First-principles data

CsCl-type CoSi | SevenNet-0 (machine-learned potential) | energy difference ΔE with respect to the P213 phase: 186.2 meV/atom
GaAlAsSb (space group P3m1) | PET-MAD-S 1.6 (machine-learned potential) | formation energy per atom: -0.31 eV atom⁻¹
monoclinic In2AlGaO6 (space group Cm), -0.75% equibiaxial strain in (001) | PBEsol | computed direct gap Eg,dir: 2.186 eV
NaCl-type LaAs, +0.5% uniaxial deformation along [111] | PET-OMAD-S (machine-learned potential) | atomic volume: 28.9 Å3/atom [observed: unstrained LaAs (Fm-3m): volume 28.72 Å³/atom (diffraction)]
W3S4Se2, isolated sheet, biaxially strained in plane by -1.2% | PBEsol (remark: doubtful) | electron effective mass m*: 0.61 m0
monoclinic Ge2Sc2S2Te3 (space group Cm), P = 3 GPa | WC | atomic volume: 24.0 Å3/atom
trigonal HfSiC2 (space group P3m1), +2% strain along the [0001] axis, no transverse cell relaxation | PBE | electron effective mass m*: 0.36 m0
monoclinic MgPb3S2Se2 (space group Cm) | LDA | directional harmonic mean hole mass ⟨1/mh*⟩⁻¹: 0.187 m0
monoclinic GaAlN2 (space group P2/m) | PBEsol | shortest Ga–X distance (X any atom): 2.077 Å
cubic ZnCdGa4O8 (space group F-43m) | LDA | computed direct gap Eg,dir: 2.001 eV
tetragonal Ti3Pt2NiGe3 (space group I-4m2), +1.2% equibiaxial strain in (001) | r2SCAN | atomic volume: 16.9 Å3/atom
orthorhombic Sc4Mn2In5 (space group Ibam) | PBE | computed gap between occupied and unoccupied bands at the sampled k-points (may overestimate the band gap, reported as 0 below 0.1 eV): 0.00 eV
GeSc3SbS7 (space group P3m1) | LDA | formation energy per atom: -1.42 eV atom⁻¹
monoclinic PtNi3Si4 (space group Pm) | PBE | formation energy per atom: -0.54 eV atom⁻¹
tetragonal CaHfO2I2 (space group P4mm), P = 2 GPa | LDA | atomic volume: 19.7 Å3/atom
Ti4CdSnC2 (space group P-6m2), +2.4% biaxial strain in the (0001) plane | LDA | atomic volume: 14.6 Å3/atom
Co2PI (space group P-6m2), on the lattice of Mn2PI | PBE+D2 | total magnetic moment per atom: 0.32 Bohr magnetons per atom
CsCl-type RuSi (space group Pm-3m), +2.4% [001]/[110] shear strain | r2SCAN (remark: without LO-TO splitting) | maximum zone-center phonon frequency (no LO-TO splitting): 265 cm-1
trigonal Ge5Si3 (space group P3m1), +0.5% equibiaxial strain in (0001) | GFN1-xTB (tight binding) (remark: without LO-TO splitting) | maximum zone-center phonon frequency (no LO-TO splitting): 326 cm-1
trigonal SiGe (space group P3m1) | LDA | computed direct gap Eg,dir: 0.691 eV
Cs6O2BrI (space group P4/mmm) | PBE (remark: without LO-TO splitting) | maximum zone-center phonon frequency (no LO-TO splitting): 233 cm-1
TiNbS4 (space group R-3m) | PBEsol | near-Fermi-level density of states (DOS, window half-width ≈ 0.2 eV): 0.597 states/eV per atom
orthorhombic NbTa3Si4 (space group Pmmm) | PBEsol | atomic volume: 15.5 Å3/atom
orthorhombic SmMnS2Br (space group Pnma) | PBE | formation energy per atom: -1.67 eV atom⁻¹